DFT results

Rb2MgZnF6 (P4/mmm) by PET-MAD-S 1.6+D3(BJ) (machine-learned potential) -> elastic constant C44 49.35 GPa
MoIrK2O6 (No. 123) by PET-OMat-S (machine-learned potential) -> elastic constant C44 82.32 GPa, Poisson's ratio (Hill average) 0.253, longitudinal speed of sound in a polycrystal 6.856 km/s, transverse speed of sound in a polycrystal 3.945 km/s, elastic Debye temperature 563.2 K
tetragonal PdO (P42/mmc) by DFT (PBE) -> elastic constant C44 28.34 GPa, Poisson's ratio (Hill average) 0.396, longitudinal speed of sound in a polycrystal 5.111 km/s, transverse speed of sound in a polycrystal 2.117 km/s, elastic Debye temperature 303.7 K
TiSnSe4 (No. 82) by MACE-MPA-0 (machine-learned potential) -> elastic constant C44 1.09 GPa, Poisson's ratio (Hill average) 0.154, longitudinal speed of sound in a polycrystal 1.232 km/s, transverse speed of sound in a polycrystal 0.788 km/s, elastic Debye temperature 79.56 K
K4HI3 (No. 123), with the lattice vectors of K4HBr3 by SevenNet-0 (machine-learned potential) -> elastic constant C44 3.95 GPa
Mo2HfN3 (No. 164) by MACE-MPA-0 (machine-learned potential) -> elastic constant C44 145.0 GPa, Poisson's ratio (Hill average) 0.299, longitudinal speed of sound in a polycrystal 6.844 km/s, transverse speed of sound in a polycrystal 3.661 km/s, elastic Debye temperature 551.0 K
wurtzite AlAs (P63mc), on the lattice of GaAs by PET-OMat-S (machine-learned potential) -> elastic constant C44 34.88 GPa, Poisson's ratio (Hill average) 0.241, longitudinal speed of sound in a polycrystal 5.813 km/s, transverse speed of sound in a polycrystal 3.397 km/s, elastic Debye temperature 389.8 K; vs expt.: unstrained AlAs (F-43m): longitudinal speed of sound 5.7 km/s (approximate, derived from GaAs/AlAs superlattice line frequencies with elastic model, along growth axis, Raman folded acoustic phonons); unstrained AlAs (sphalerite, F-43m): Debye temperature 417 K; unstrained AlAs (zincblende, F-43m): Poisson's ratio 0.3
AlInO3 (No. 155) by MACE-MPA-0 (machine-learned potential) -> elastic constant C44 79.92 GPa, Poisson's ratio (Hill average) 0.299, longitudinal speed of sound in a polycrystal 7.198 km/s, transverse speed of sound in a polycrystal 3.855 km/s, elastic Debye temperature 579.1 K
InGaS2 (P-3m1) by PET-OMat-S+D3(BJ) (machine-learned potential) -> elastic constant C44 9.44 GPa
Pt (Fm-3m) by DFT-LDA -> elastic constant C44 87.40 GPa; vs expt.: C44 77 GPa (extrapolated to 0 K)
HfV5CN5 (No. 156) by PET-OMAD-S (machine-learned potential) -> elastic constant C44 179.9 GPa
Mo3Ta5 (No. 155) by EAM (force field) -> elastic constant C44 102.9 GPa, Poisson's ratio (Hill average) 0.330, longitudinal speed of sound in a polycrystal 4.766 km/s, transverse speed of sound in a polycrystal 2.399 km/s, elastic Debye temperature 309.4 K
AgCu2Al (P3m1) by PET-MAD-S 1.6 (machine-learned potential) -> elastic constant C44 28.91 GPa
AlGa2As2Sb (No. 156) by PET-OMat-S (machine-learned potential) -> elastic constant C44 29.51 GPa, Poisson's ratio (Hill average) 0.246, Vickers hardness (empirical estimate) 5.049 GPa, longitudinal speed of sound in a polycrystal 4.595 km/s, transverse speed of sound in a polycrystal 2.665 km/s, elastic Debye temperature 298.2 K
Pb3Sn2Ge5 (No. 119) by PET-OMat-S (machine-learned potential) -> elastic constant C44 29.15 GPa, Poisson's ratio (Hill average) 0.271, longitudinal speed of sound in a polycrystal 3.319 km/s, transverse speed of sound in a polycrystal 1.861 km/s, elastic Debye temperature 194.0 K
TiZrCo2O6 (No. 146) by rigid-ion Morse (force field) -> elastic constant C44 43.44 GPa, Poisson's ratio (Hill average) 0.311, longitudinal speed of sound in a polycrystal 6.658 km/s, transverse speed of sound in a polycrystal 3.485 km/s, elastic Debye temperature 517.6 K
NbLi2AsO6 (No. 146) by SevenNet-0 (machine-learned potential) -> elastic constant C44 9.26 GPa, Poisson's ratio (Hill average) 0.339, longitudinal speed of sound in a polycrystal 5.016 km/s, transverse speed of sound in a polycrystal 2.473 km/s, elastic Debye temperature 372.9 K
Ru (Fm-3m) by DFT (PBEsol) -> elastic constant C44 273.9 GPa, Poisson's ratio (Hill average) 0.252, longitudinal speed of sound in a polycrystal 7.028 km/s, transverse speed of sound in a polycrystal 4.045 km/s, elastic Debye temperature 564.7 K; vs expt.: Ru (P63/mmc): longitudinal speed of sound 6530 m/s; Ru (hcp, P63/mmc): Poisson's ratio 0.25, transverse speed of sound 3.74 km/s; Ru (hexagonal, P63/mmc): Debye temperature 600 K (approximate)
Al3Mg2La (No. 191), with the lattice vectors of LaPd2Al3 by MACE-MPA-0 (machine-learned potential) -> elastic constant C44 71.39 GPa, Poisson's ratio (Hill average) 0.262, longitudinal speed of sound in a polycrystal 6.913 km/s, transverse speed of sound in a polycrystal 3.924 km/s, elastic Debye temperature 486.5 K
CsGaF4 (I-4m2) by PET-MAD-S 1.6 (machine-learned potential) -> elastic constant C44 10.99 GPa, Poisson's ratio (Hill average) 0.313, longitudinal speed of sound in a polycrystal 2.808 km/s, transverse speed of sound in a polycrystal 1.466 km/s, elastic Debye temperature 180.6 K
GaIn6As7 (No. 160) by SevenNet-0 (machine-learned potential) -> elastic constant C44 15.84 GPa, Poisson's ratio (Hill average) 0.317, Vickers hardness (empirical estimate) 2.674 GPa, longitudinal speed of sound in a polycrystal 3.538 km/s, transverse speed of sound in a polycrystal 1.831 km/s, elastic Debye temperature 199.1 K
GeSiC2 (No. 186), with the lattice vectors of SnSiC2 by PET-MAD-S 1.6 (machine-learned potential) -> elastic constant C44 122.3 GPa
AlLu2ScO6 (No. 146) by SevenNet-0 (machine-learned potential) -> elastic constant C44 82.20 GPa, Poisson's ratio (Hill average) 0.290, longitudinal speed of sound in a polycrystal 5.988 km/s, transverse speed of sound in a polycrystal 3.257 km/s, elastic Debye temperature 476.6 K
GaP (gallium(III) phosphide) (No. 166) by PET-OMat-S+D3(BJ) (machine-learned potential) -> elastic constant C44 41.25 GPa, Poisson's ratio (Hill average) 0.234, Vickers hardness (empirical estimate) 7.270 GPa, longitudinal speed of sound in a polycrystal 5.803 km/s, transverse speed of sound in a polycrystal 3.421 km/s, elastic Debye temperature 413.6 K; vs expt.: GaP (F-43m): Poisson's ratio 0.305 (298 K), longitudinal speed of sound 6.32 km/s (298 K), transverse speed of sound 3.75 km/s; GaP (zincblende, F-43m): hardness 940 kgf/mm², Debye temperature 445 K
AlMn3Ir4 (No. 229) by DFT (PBEsol) -> elastic constant C44 165.7 GPa, largest spin moment on one atom 3.306 μB
Ba (Im-3m) by r2SCAN meta-GGA -> elastic constant C44 9.36 GPa, Poisson's ratio (Hill average) 0.213, longitudinal speed of sound in a polycrystal 2.193 km/s, transverse speed of sound in a polycrystal 1.325 km/s, elastic Debye temperature 108.4 K; vs expt.: C44 9.5 GPa (single crystal), Poisson's ratio 0.28 (bcc), longitudinal speed of sound 2080 m/s (bcc, 293 K), transverse speed of sound 1.16 km/s (295 K), Debye temperature 110 K (bcc)
rock-salt InSe (Fm-3m) by PBE+D3(BJ) -> elastic constant C44 14.29 GPa
Al6N5P (P3m1) by PET-OMat-S (machine-learned potential) -> elastic constant C44 86.76 GPa
GaAl3H12 (No. 166) by SevenNet-0 (machine-learned potential) -> elastic constant C44 17.18 GPa, Poisson's ratio (Hill average) 0.189, longitudinal speed of sound in a polycrystal 6.100 km/s, transverse speed of sound in a polycrystal 3.779 km/s, elastic Debye temperature 545.0 K
Zr2LaNaO6 (No. 123) by MACE-MPA-0 (machine-learned potential) -> elastic constant C44 46.94 GPa, Poisson's ratio (Hill average) 0.317, longitudinal speed of sound in a polycrystal 7.130 km/s, transverse speed of sound in a polycrystal 3.689 km/s, elastic Debye temperature 505.8 K
4H-silicon (No. 194) by CHGNet 0.3.0 (machine-learned potential) -> elastic constant C44 41.53 GPa, Poisson's ratio (Hill average) 0.254, Vickers hardness (empirical estimate) 6.650 GPa, longitudinal speed of sound in a polycrystal 7.630 km/s, transverse speed of sound in a polycrystal 4.383 km/s, elastic Debye temperature 530.9 K; vs expt.: Si (Fd-3m): Poisson's ratio 0.23 (substrate), Vickers hardness 12 GPa, longitudinal speed of sound 8.99 km/s (single crystal), Debye temperature 640 K; Si (cubic, Fd-3m): transverse speed of sound 5.344 km/s (0 K)
BaSrPb2O6 (P4/mmm) by MACE-MPA-0 (machine-learned potential) -> elastic constant C44 38.49 GPa, Poisson's ratio (Hill average) 0.287, longitudinal speed of sound in a polycrystal 4.811 km/s, transverse speed of sound in a polycrystal 2.628 km/s, elastic Debye temperature 345.7 K